crystal & symmetry & system & theory & remark & result & observed \\
\hline
Sc2TaNbO8 & P1 & - & DFT-r2SCAN & - & average volume per atom 12 Å³ per atom & - \\
CsSnI2Br perovskite & P4/mmm, No. 123 & uniaxially strained by +1.5% along [100], zero transverse strain & PET-MAD-S 1.6 (machine-learned potential) & - & energy relative to the unstrained structure 1.217 meV/atom; uniaxial stress (tension positive) 0.550 GPa & - \\
monoclinic In2GaAlN4 & Cm, No. 8 & uniaxial [100] strain of -1% & DFT-PBE & - & average volume per atom 13 Å³ per atom & - \\
Ge4C & C2/m & - & PET-OMAD-S (machine-learned potential) & - & formation energy per atom 0.3 eV atom⁻¹ & - \\
NaLaTi2O6 & I-42m & - & DFT-PBEsol & - & theoretical smallest direct gap 2.039 eV & - \\
Cd3ZnSe4 & Pm & - & DFT-r2SCAN & without LO-TO splitting & highest Γ-point phonon frequency 205 1/cm & - \\
HgSnCl4 & - & sheet & DFT-PBE & - & electron affinity (EA) 4.9 eV & - \\
orthorhombic ordered Mg0.5Zn0.5F2 & Cmmm, No. 65 & - & DFT (LDA) & - & bulk elastic modulus 116 GPa & - \\
monoclinic ordered InTe0.5Se0.5 & Cm, No. 8 & shear strain of +3.38% between the [001] and [010] directions & DFT (LDA) & doubtful: the gap is so narrow that the bands may be crossed or inverted & theoretical smallest direct gap 0.104 eV & - \\
hexagonal ordered In0.5Ga0.5Se & P-6m2, No. 187 & - & rev-vdW-DF2 & - & average volume per atom 27 Å³ per atom & - \\
cubic Hf3P4 & I-43d, No. 220 & - & DFT-r2SCAN & - & mass per unit volume 9.187 g/cc; ⟨dNN⟩ 2.657 Å; lattice constant a 7.812 Å; average P-site bond length (9 nearest neighbors) 2.787 Å & - \\
hcp thulium & - & uniaxial [11-20] strain of -1% & DFT-PBE & - & magnetic moment 1.1 μB/atom & unstrained Tm (P63/mmc): saturation moment per atom 7.14 μB (low-temperature saturation magnetization) \\